{"formula": "SrRuGe3", "sg": "P63/mmc", "case": "(11-20) surface, 12.3 Å film", "xc": "HSE12", "computed bandgap energy [eV]": 0.0}
{"formula": "Ti2Rh3", "sg": "I4/mmm", "xc": "PET-OMAD-S (machine-learned potential)", "remark": "without LO-TO splitting", "highest phonon wavenumber at q = 0 (without LO–TO splitting) [cm^-1]": 289}
{"formula": "SbSe₂", "sg": "C2/m, #12", "case": "free-standing 2D crystal, 1 layer", "xc": "HSE12", "computed minimum vertical band gap [eV]": 2.586}
{"formula": "Ru₂O₅", "sg": "C2/c, #15", "case": "point defect Cl_O (site 3 of 3), 1 in 20", "xc": "DFT-LDA", "remark": "doubtful: it includes the strain energy of another functional's geometry", "substitution energy [eV]": 2.5}
{"formula": "TiZr₂HfO₈", "sg": "C222, #21", "xc": "rMS-RPBEl", "cell volume per atom [Å3/atom]": 14}
{"formula": "In₃Sc₂Ca", "sg": "P4/mmm, #123", "xc": "PET-OMAD-S (machine-learned potential)", "bulk modulus B [GPa]": 55}
{"formula": "PdPtMn₂(110)", "sg": "Pmmm, #47", "case": "4.4 Å film", "xc": "DFT (PBEsol)", "remark": "not the ground state", "⟨d_NN⟩ [Å]": 2.586, "film thickness (nucleus to nucleus) [Å]": 2.349, "minimum distance between any two atoms [Å]": 2.579}
{"formula": "Fe₂MgO₄", "sg": "P2/m, #10", "case": "point defect Ru_Fe, 1 in 8", "xc": "r2SCAN meta-GGA", "total spin moment per cell [μB]": 2, "largest local magnetic moment (spin contribution) [μB]": 3.831}
{"formula": "Ni₂CoFe₂", "sg": "R-3m, #166", "xc": "PET-OMat-S (machine-learned potential)", "remark": "without LO-TO splitting", "highest phonon wavenumber at q = 0 (without LO–TO splitting) [cm^-1]": 288}
{"formula": "GeCu₂O₄", "sg": "C2/c, #15", "xc": "MN15", "computed widest band gap in the vicinity of the Fermi level [eV]": 4.646, "computed electronic gap between occupied and empty levels [eV]": 4.646, "largest local magnetic moment (spin contribution) [μB]": 0.712, "expt.": "GeCu2O4 (I41/amd): ordered moment = 0.89 μB (for Cu, 2 K, neutron powder diffraction)"}
{"formula": "FeV₂(11-20)", "sg": "P-3m1, #164", "case": "8.1 Å film", "xc": "BEEF-vdW", "computed bandgap energy [eV]": 0.0}
{"formula": "AlGaZn₂Ca(100)", "sg": "I-4m2, #119", "case": "10.1 Å film", "xc": "HSE06 hybrid DFT", "WF [eV]": 3.9}